Simulation summary

| compound | space group | system | method | remark | result | expt. |
|---|---|---|---|---|---|---|
| scandium cadmium silicide (Sc2Cd3Si) | No. 26 | - | r2SCAN meta-GGA | - | volume 20.7 Å³/atom | - |
| scandium indium oxide (Sc4In2O9) | No. 165 | neutral oxygen monovacancy (V_O), μ_O at the O-rich limit | r2SCAN meta-GGA | - | formation energy 5.14 eV | - |
| elpasolite Rb2NaYF6 | Fm-3m | - | an estimate of Ce³⁺'s light (r²SCAN+U ΔSCF and a learned potential's force constants, scaled to measurement) | - | estimated energy of Ce³⁺'s 5d-4f emission 3.79 eV | - |
| Ba6GeO2 | No. 12 | - | r²SCAN+rVV10 | the magnetic order is undecided | largest atomic moment 0.05 μB; magnetisation 0.00 T; size of the spin polarisation at Fermi level 69 % | - |
| Tl3AsSe3 | R3m | - | evGW0 from r²SCAN | - | least direct gap by evGW0 1.40 eV | band gap = 1.3 eV |
| lanthanum yttrium oxide (La3YO) | No. 221 | - | r²SCAN+rVV10 | - | bulk modulus 55 GPa | - |
| ordered Sr0.125Ca0.875CeReH6 | No. 216 | - | r2SCAN meta-GGA | - | volume 11.2 Å³/atom | - |
| AgCuCdSiS4 | Pc | - | r2SCAN meta-GGA | - | formation energy -0.61 eV/atom | - |